* Se4Sn2Sr (space group No. 43): vdW-DF2 lattice parameter a 22.518 Å, lattice parameter b 22.241 Å, cell length c 15.185 Å [experimental value: a = 21.892, b = 21.893, c = 13.547 Å (293 K, diffraction, on the paper's own axes)]
* rutile MgF2 (space group P42/mnm), on the r2SCAN structure: G0W0 from r2SCAN theoretical band gap Eg 12.49 eV [experimental value: optical gap 11.8 eV (single crystal, approximate one-photon absorption edge)]
* NaO6Si2V pyroxene: r2SCAN+rVV10 crystal cohesive energy 6.16 eV/atom
* C15 LuRh2 (space group No. 227): BEEF-vdW lattice parameter a 7.513 Å [experimental value: a = 7.412 Å (C15 Cu2Mg type)]
* 1T-Cl2V: r²SCAN formation enthalpy -1.72 eV/atom [experimental value: formation enthalpy -462 kJ/mol]
* rock-salt BrRb: MS2 B0 14 GPa [experimental value: bulk modulus 13.016 GPa (isothermal)]
* Mg2Si (space group Fm-3m), on the r2SCAN structure: HSE06 (remark: on the structure from r²SCAN) high-frequency dielectric constant 12.9 [experimental value: electronic permittivity 13.3]
* EuCd2P2 (space group P-3m1): PBE+D3 Eu spin magnetic moment ms 6.74 μB
* rock-salt EuTe: vdW-DF2 (remark: the same as without the splitting, since it is a metal in vdW-DF2) highest Γ-point phonon frequency including LO-TO splitting 96.1 1/cm [experimental value: EuTe (phase not stated): zone-centre LO phonon 145 cm⁻¹ (1.8 K, resonant Raman scattering)]
* B4K2O7 (space group No. 2): PET-OMat (a learned potential that was trained on PBE), at its own relaxed structure and not DFT's formation enthalpy -2.40 eV/atom [experimental value: B4K2O7 (phase not stated): formation enthalpy -3326.3 kJ/mol (298 K)]
* α-FeP4 (space group P21/c): HSE06 volume per atom 14.3 Å³/atom [experimental value: FeP4 (C2221): volume 14.13 Å³/atom (diffraction)]
* rock-salt HRb (space group No. 225): HSEsol theoretical minimum direct band gap 3.73 eV [experimental value: optical gap 4.91 eV (at an unstated temperature, by optical transmission)]